{"compound": "InGaNSb", "space_group": "R3m", "system": "+0.8% isotropic strain within the (10-10) plane", "method": "PBE", "cell volume per atom [Å^3/atom]": 22.7}
{"compound": "ZrS2", "space_group": "Fm-3m", "method": "MACE-MPA-0 (machine-learned potential)", "VRH shear modulus G [GPa]": 10.55, "Young's modulus (Voigt–Reuss–Hill average) [GPa]": 30.59, "elastic stiffness c11 [GPa]": 162.6, "elastic stiffness c12 [GPa]": 71.83, "elastic stiffness c44 [GPa]": 1.31, "ν_VRH": 0.450}
{"compound": "hexagonal ZrP", "space_group": "P63/mmc", "method": "MACE-MPA-0 (machine-learned potential)", "formation enthalpy [eV atom⁻¹]": -1.38}
{"compound": "SiNb2N3", "space_group": "P-3m1", "method": "MACE-MPA-0 (machine-learned potential)", "lowest zone-centre optic mode frequency (negative when imaginary) [cm^-1]": 101.3}
{"compound": "Ba2AlTaO6", "space_group": "P4/mmm", "method": "PBEsol", "remark": "doubtful", "average electron effective mass [m_e]": 0.42}
{"compound": "CsBiF4", "space_group": "R-3m", "system": "at 3 gigapascals", "method": "r2SCAN", "cell volume per atom [Å^3/atom]": 18.8}
{"compound": "PbMgSSe", "space_group": "P3m1", "method": "PET-MAD-S 1.6 (machine-learned potential)", "cell volume per atom [Å^3/atom]": 30.4}
{"compound": "tetragonal BaFe2As2", "space_group": "I4/mmm", "system": "+1% uniaxial strain along [110]", "method": "PBE", "remark": "doubtful", "a-axis lattice constant [Å]": 3.984, "unit-cell parameter c [Å]": 12.51, "calculated density [g/cm^3]": 6.675, "mean nearest-neighbour distance [Å]": 2.539, "d_min(As–first shell) [Å]": 2.323, "longest As bond length in the first coordination shell [Å]": 2.323, "experiment": "unstrained BaFe2As2 (tetragonal ThCr2Si2-type, I4/mmm): a = 3.957, c = 12.969 Å (175 K, neutron powder diffraction)"}
{"compound": "Ca2BiTaO6", "space_group": "P4/mmm", "method": "PBE", "formation enthalpy [eV atom⁻¹]": -2.13}
{"compound": "WMoS2Se2", "space_group": "P-6m2", "system": "+1.5% biaxial strain in the (0001) plane", "method": "PET-OMAD-S+D3(BJ) (machine-learned potential)", "lowest zone-centre optic mode frequency (negative when imaginary) [cm^-1]": 34.72}
{"compound": "InAlN2", "space_group": "Cm", "system": "+2.4% biaxial strain in the (100) plane", "method": "r2SCAN", "longest In bond length in the first coordination shell [Å]": 2.225, "out-of-plane strain ε⊥ for the (100) orientation [%]": -1.649}
{"compound": "NbNiGe2Si2", "space_group": "C2", "method": "PET-OMat-S (machine-learned potential)", "remark": "without LO-TO splitting", "top zone-centre optical mode [cm^-1]": 347}
{"compound": "HfS3", "space_group": "P21/m", "method": "PBE+D3(BJ)", "VRH shear modulus G [GPa]": 28.14, "Young's modulus (Voigt–Reuss–Hill average) [GPa]": 69.90, "ν_VRH": 0.242}
{"compound": "B4 MgO", "system": "-3% isotropic strain within the (11-20) plane", "method": "rigid-ion Morse (force field)", "remark": "without LO-TO splitting", "top zone-centre optical mode [cm^-1]": 611, "experiment": "unstrained MgO (rocksalt, Fm-3m): highest zone-centre phonon = 396 cm⁻¹ (single crystal, 300 K, infrared spectroscopic ellipsometry)"}
{"compound": "InTe", "space_group": "C2/m", "system": "-1.5% isotropic strain within the (001) plane", "method": "PBE+D3(BJ)", "a-axis lattice constant [Å]": 12.20, "lattice parameter b [Å]": 4.389, "unit-cell parameter c [Å]": 4.852, "calculated density [g/cm^3]": 6.591, "mean nearest-neighbour distance [Å]": 2.863, "d_min(Te–first shell) [Å]": 2.897, "experiment": "unstrained InTe (I4/mcm): density = 6.29 g/cm³ (298 K)"}
{"compound": "BaTi2Sb2S", "space_group": "P4/mmm", "method": "PBE", "total magnetic moment per atom [Bohr magnetons per atom]": 0.33}
{"compound": "Mg5Se4Te", "space_group": "I-4m2", "method": "PBE0", "computed lowest direct band-gap energy E_dir [eV]": 3.662}
{"compound": "Mg2SbCl", "space_group": "P3m1", "method": "PBEsol", "remark": "without LO-TO splitting", "top zone-centre optical mode [cm^-1]": 318}
{"compound": "SnS2", "system": "2D slab", "method": "HSE06@PBE", "computed energy gap [eV]": 2.37}
{"compound": "alpha-Ga", "method": "MACE-MPA-0 (machine-learned potential)", "cell volume per atom [Å^3/atom]": 20.2, "experiment": "volume = 19.47 Å³/atom (diffraction)"}
{"compound": "ordered GaAs0.5P0.5", "space_group": "Cm", "system": "+2% [001] uniaxial strain, lateral dimensions fixed", "method": "GFN1-xTB (tight binding)", "strain-induced change in total energy [meV per atom]": 3.702, "σ_uniaxial (tensile > 0) [GPa]": 2.497}
{"compound": "AuCu3Sn4", "space_group": "C2", "system": "-0.5% isotropic strain within the (001) plane", "method": "LDA", "cell volume per atom [Å^3/atom]": 18.7}
{"compound": "HfO2", "space_group": "P42/nmc", "system": "+3% [100] uniaxial strain, lateral dimensions fixed", "method": "PBE", "strain-induced change in total energy [meV per atom]": 10.57, "σ_uniaxial (tensile > 0) [GPa]": 9.572}
{"compound": "TaTi2RuO8", "space_group": "Pmmm", "method": "PBEsol", "total magnetic moment per atom [Bohr magnetons per atom]": 0.09}